Simulation summary

TiCrAlC [P-6m2], P3m1 order with 0% unlike pairs
functional: r2SCAN
remark: doubtful: it includes the strain energy of another functional's geometry
ΔE vs. P63mc order: 21.13 meV per atom

ZnO, +3% biaxial strain in the (0001) plane
functional: PET-MAD-S 1.6 (machine-learned potential)
atomic volume: 12.1 Å^3/atom
experimental value: unstrained ZnO (P63mc): volume = 11.90 Å³/atom (293 K, diffraction)

W2SeTe3 [P3m1], P3m1 order with 7% unlike pairs
functional: rev-vdW-DF2
atomic volume: 24.2 Å^3/atom

Na4FeO3 [Cc, no. 9], spins ferromagnetic
functional: r2SCAN
lattice parameter along the a axis: 10.84 Å
lattice parameter b: 5.756 Å
c: 8.184 Å
mass per unit volume: 2.787 g/cc
mean NN distance: 2.073 Å
angle β between the conventional lattice vectors a and c: 113.9 degrees
experimental value: Na4FeO3 (Cc): a = 10.967, b = 5.82, c = 8.224 Å (diffraction, on the paper's own axes), density = 2.75 g/cm³ (single crystal)

AuIn3Sn4 [C2/m, no. 12]
functional: PBEsol
remark: doubtful: it relaxed to a cell whose proportions differ from the given one's by over 8%
atomic volume: 27.2 Å^3/atom

Cr3MnP4O16 [Pm, no. 6]
functional: r2SCAN
maximum local spin moment: 3.790 μ_B

Pb3CoNb2O9 [Cm, no. 8]
functional: PBE+U
formation energy: -2.22 eV/atom

TlI [F-43m, no. 216]
functional: LDA
formation energy: -0.62 eV/atom
experimental value: TlI (Cmcm): formation enthalpy = -29.7 kcal/mol (298 K)

SiVN2F2 [Pm, no. 6]
functional: r2SCAN
remark: doubtful: it includes the strain energy of another functional's geometry
formation energy: -1.91 eV/atom

KSrCO3F [P-6m2], +1% biaxial strain in the (11-20) plane
functional: PBE
atomic volume: 17.0 Å^3/atom
experimental value: unstrained KSrCO3F (P-6m2): volume = 16.07 Å³/atom (293 K, diffraction)

LaBiSc2O6 [R32, no. 155]
functional: PBEsol
conduction-band effective mass: 0.48 m_0

Sc3AlN4 [R-3m, no. 166]
functional: PBE
remark: doubtful: it includes the strain energy of another functional's geometry
formation energy: -1.91 eV/atom

CdZnSSe [P3m1, no. 156], +1.5% biaxial strain in the (11-20) plane
functional: HSE06@PBE
theoretical electronic band gap: 1.48 eV
experimental value: Cd0.5Zn0.5S0.5Se0.5 (wurtzite, P63mc): band gap = 2.45 eV (film, 300 K, optical transmission)

InGaN2 [P4/mmm, no. 123], at 20 GPa
functional: SevenNet-l3i5 (machine-learned potential)
atomic volume: 10.7 Å^3/atom

tetragonal PbTiO3, at 4 GPa
functional: r2SCAN
harmonic average of the effective mass of holes over crystal directions: 0.476 m_0

zinc-blende HgSe [F-43m]
functional: PET-OMAD-S (machine-learned potential)
atomic volume: 28.8 Å^3/atom
experimental value: volume = 28.15 Å³/atom (diffraction)

Mg2GeSnO6 [Cc], +1% biaxial strain in the (100) plane
functional: r2SCAN
maximum distance from Ge to its first-shell neighbors: 1.807 Å
lattice strain perpendicular to the (100) planes: -0.636 %

MgGeN2 [R3m, no. 160]
functional: PBEsol
bulk modulus K: 139 GPa

Au2AlBC2 [P-6m2, no. 187]
functional: PBE
mean density of states in a window of roughly ±0.2 eV centred on EF: 0.224 states/eV per atom

Ir2TlPb2 [P-3m1, no. 164], +2.4% uniaxial strain along [0001]
functional: PBEsol
lattice parameter along the a axis: 4.651 Å
c: 5.719 Å
mass per unit volume: 15.55 g/cc
mean NN distance: 2.842 Å
smallest first-neighbour distance of lead: 2.846 Å
maximum distance from Pb to its first-shell neighbors: 3.320 Å

Ir, at 5 GPa
functional: r2SCAN
lattice parameter along the a axis: 3.836 Å
mass per unit volume: 22.62 g/cc
mean NN distance: 2.712 Å
smallest first-neighbour distance of iridium: 2.712 Å
maximum distance from Ir to its first-shell neighbors: 2.712 Å
volumetric change: -1.271 %
experimental value: Ir (Fm-3m) at ambient pressure: a = 3.839 Å (293 K), density = 22.4 g/cm³ (298 K, rounded value)

MoAg [Cmmm, no. 65], -1.6% biaxial strain in the (001) plane
functional: PBEsol
atomic volume: 15.5 Å^3/atom

Si2GeSn [Cm, no. 8], +1% biaxial strain in the (001) plane
functional: PBE
atomic volume: 25.6 Å^3/atom

TlAlO2 [Fd-3m, no. 227]
functional: HSE06@PBE
theoretical electronic band gap: 3.50 eV